Hg6MgTe7 [R3m], -1.6% uniaxial strain along [0001] / DFT (r2SCAN) (remark: without LO-TO splitting) / highest Γ-point phonon frequency: 258 cm-1
RhIr2 [P-3m1] / DFT (PBEsol) / ρ_0λ within the basal plane: 3.759 10⁻¹⁶ Ω m² / c-axis resistivity–mean free path product: 4.641 10⁻¹⁶ Ω m²
CdMg2S6Zn3 [P3m1] / hybrid DFT (HSE06) (remark: doubtful) / directional harmonic mean hole mass ⟨1/m_h*⟩⁻¹: 0.619 m_e
SiSO [I212121] / DFT (PBEsol) (remark: doubtful: the cell and its end members may not have kept one structure) / excess enthalpy over a mechanical mixture of I-42d SiS2 and I-42d SiO2: 98.14 meV per atom
rock-salt niobium(IV) carbide [Fm-3m], +2.25% uniaxial strain along [111] / DFT (PBEsol) / V/N: 11.1 Å^3/atom; vs lab value: unstrained NbC (Fm-3m): volume 11.16 Å³/atom (diffraction)
Ba2O5W [Pnma], +1% uniaxial strain along [001] / DFT (PBEsol) / ε(0): 64.0
Zn2TiSnO6 [R3] / hybrid DFT (HSE06) / mass per unit volume: 5.990 g/cm³ / mean nearest-neighbour distance: 1.957 Å / a: 5.188 Å / unit-cell parameter c: 14.03 Å / average Ti-site bond length (6 nearest neighbors): 1.980 Å
MoNi2Al [P4/mmm] / PBEsol+DMFT / largest long-lived d-shell local moment in the paramagnetic state: 0.125 μB / maximum instantaneous local moment of a d shell: 1.772 μB / effective mass enhancement: 1.269
strontium metavanadate [C2/m], +2.4% biaxial strain in the (010) plane, other dimensions held / hybrid DFT (HSE06) / calculated minimum vertical band gap: 4.360 eV
rock-salt GaN [Fm-3m], -1% uniaxial strain along [001] / DFT (r2SCAN) / calculated band gap: 1.03 eV; vs lab value: unstrained GaN (adamantine): band gap 3.4 eV (300 K)
AlBP2 [P-4m2], on the lattice of AlBAs2 / DFT (r2SCAN) / frequency of the lowest Γ-point optical mode (negative values denote imaginary frequencies): 134.8 cm-1
AlCTaTi [P-6m2] / HSE12s / density of states within about 0.2 eV of the Fermi energy: 0.272 states/eV per atom